Calculated properties

crystal	symmetry	case	theory	remark	result	measured
Sr-Pt-Pb compound SrPtPb	P6̄m2, no. 187	-	GGA-PBEsol	-	density of states within about 0.2 eV of the Fermi level 0.530 states/eV per atom; mean Fermi velocity 6.271 10⁵ m/s; energy relative to the P213 structure -19.12 meV/atom	-
PdPtNi4B2	Amm2	-0.8% biaxial strain in the (001) plane	GGA-PBEsol	-	theoretical band gap 0.00 eV	-
ordered In₀.₄Ga₀.₆N	R3m, no. 160	ε_[112̄0] = +1%, uniaxial	BLYP	-	theoretical band gap 0.32 eV	In0.4Ga0.6N (alloy, P63mc): band gap = 2.05 eV (film, optical transmission)
ruthenium tungsten molybdenum oxide (RuWMoO₈)	Cm, no. 8	biaxially strained by -0.75% in the (100) plane	r²SCAN	-	density of states within about 0.4 eV of the Fermi level 0.212 states/eV per atom	-
K-Cu-Bi compound K₅CuBi₂	R3̄m, no. 166	-	GGA-PBEsol	-	formation energy -0.30 eV/atom	-
Cs2 Ni1 O6 Te1	P3̄m1, no. 164	at p = 4 GPa	GGA-PBEsol	-	theoretical smallest direct gap 1.607 eV	-
Sc-Ti-Pd compound Sc₃TiPd₄	I4/mmm, no. 139	biaxially strained by -2% in the (001) plane	r²SCAN	-	density of states within about 0.2 eV of the Fermi level 0.860 states/eV per atom; energy relative to the unstrained cell 6.326 meV/atom; mean in-plane stress, positive in tension -2.446 GPa	-
Rh-Co-Ni compound RhCo₂Ni	Pmm2, no. 25	biaxially strained by -0.75% in the (001) plane	MACE-MPA-0 (machine-learned potential)	-	energy relative to the unstrained cell 1.638 meV/atom; mean in-plane stress, positive in tension -2.975 GPa	-
N1 O1 Zr3	R3̄, no. 148	-	MS0	-	density of states within about 0.2 eV of the Fermi level 0.463 states/eV per atom	-
HfV2C2	C2	-	r²SCAN	-	volume 12.0 Å³/atom	-
Sc6YGaN8	C2	-	LDA	doubtful: the gap is so narrow that the bands may be inverted	electron effective mass 0.22 m_e	-
Mg2Al6N	Fm-3m	-	GGA-PBEsol	-	density of states within about 0.2 eV of the Fermi level 0.506 states/eV per atom	-
copper silicide (Cu₇Si₂)	P3̄m1, no. 164	at p = 12 GPa	r²SCAN-L	-	reflectance at 589 nm 39.93 %; refractive index at 589 nm 2.035; extinction coefficient at 589 nm 2.083; refractive index at 193 nm 1.668; extinction coefficient at 193 nm 1.924	-
Y6WO12	R-3	-1% uniaxial strain along [0001]	r²SCAN	-	volume 13.5 Å³/atom	unstrained Y6WO12 (R-3): volume = 13.45 Å³/atom (diffraction)
LuGa2Al2	I4/mmm	+2% biaxial strain in the (001) plane	GGA-PBEsol	-	volume 18.6 Å³/atom	-
lithium indium nickel fluoride (Li₂InNiF₈)	Cmmm, no. 65	at p = 3 GPa	TASK	-	largest spin moment on one atom 2.209 μB	-
Ti-Co-Cu compound Ti₂Co₃Cu₂	R3m, no. 160	-	GGA-PBEsol	-	density of states within about 0.2 eV of the Fermi level 1.168 states/eV per atom; spin polarisation near the Fermi level -20.36 %; largest spin moment on one atom 1.623 μB	-
CaTiSiGeO7	P1	-	DD-PBE0	-	theoretical smallest direct gap 5.705 eV	-
Au2 Hf1 S2 Se1	C2/m, no. 12	-	r²SCANh	-	theoretical smallest direct gap 1.081 eV	-
C₁₈H₁₀Cl₂O₂S₂	P2₁/c, no. 14	-	rVV10	-	theoretical smallest direct gap 1.112 eV	-
rubidium erbium vanadium oxide (Rb₃ErV₂O₈)	P3̄m1, no. 164	biaxially strained by -1.2% in the (112̄0) plane	GGA-PBEsol	not the ground state	volume 16.8 Å³/atom	-
Nb-V-Ni compound NbVNi₄	Pmmn, no. 59	-	mTASK	-	density of states within about 0.4 eV of the Fermi level 0.757 states/eV per atom	-
Pd4Pt3	Imm2	-	GAM	-	density of states within about 0.2 eV of the Fermi level 1.996 states/eV per atom	-
zirconium palladium indium phosphide (Zr₂Pd₂InP)	I4̄2d, no. 122	biaxially strained by +0.75% in the (100) plane	GGA-PBEsol	-	theoretical smallest direct gap 0.475 eV	-
lead calcium telluride (Pb₄CaTe₅)	R3̄m, no. 166	-	GGA-PBEsol	-	electron effective mass 0.15 m_e	-
1T-niobium disulphide	P3̄m1, no. 164	ε_[11̄00] = -1.2%, uniaxial	r²SCAN+D3(BJ)	-	mean transverse strain 0.242 %	-
hafnium zirconium nitride (HfZr₂N)	Cmc2₁, no. 36	biaxially strained by -3% in the (010) plane	v2-sregTM	-	theoretical band gap 0.00 eV	-
magnesium scandium oxide (MgSc₃O)	Cmcm, no. 63	-	GGA-PBEsol	-	volume 17.9 Å³/atom	-
Co-Pt compound CoPt₃	Cmmm, no. 65	-	HISS	-	density of states within about 0.2 eV of the Fermi level 0.355 states/eV per atom; spin polarisation near the Fermi level -14.01 %; largest spin moment on one atom 2.451 μB	CoPt3 (Pm-3m): ordered moment = 1.64 μB (for Co, polarized neutron diffraction)
barium ruthenium oxide (Ba₃RuO₆)	C2/m, no. 12	-	r²SCAN	-	lattice constant a 10.42 Å; lattice constant b 6.055 Å; lattice constant c 6.323 Å; density 6.066 g/cm³; mean distance to the nearest neighbour 2.136 Å; β of the conventional cell 123.3 °	-
MnTeS2	R-3m	+1% biaxial strain in the (0001) plane	LDA	-	magnetic moment 0.48 μB/atom	-
zirconium selenide (Zr₃Se)	Cmcm, no. 63	ε_[010] = +3%, uniaxial	r²SCAN	-	lattice constant a 3.679 Å; lattice constant b 10.63 Å; lattice constant c 8.637 Å; density 6.936 g/cm³; mean distance to the nearest neighbour 2.798 Å; shortest distance from Se to its first shell of neighbours 2.758 Å	-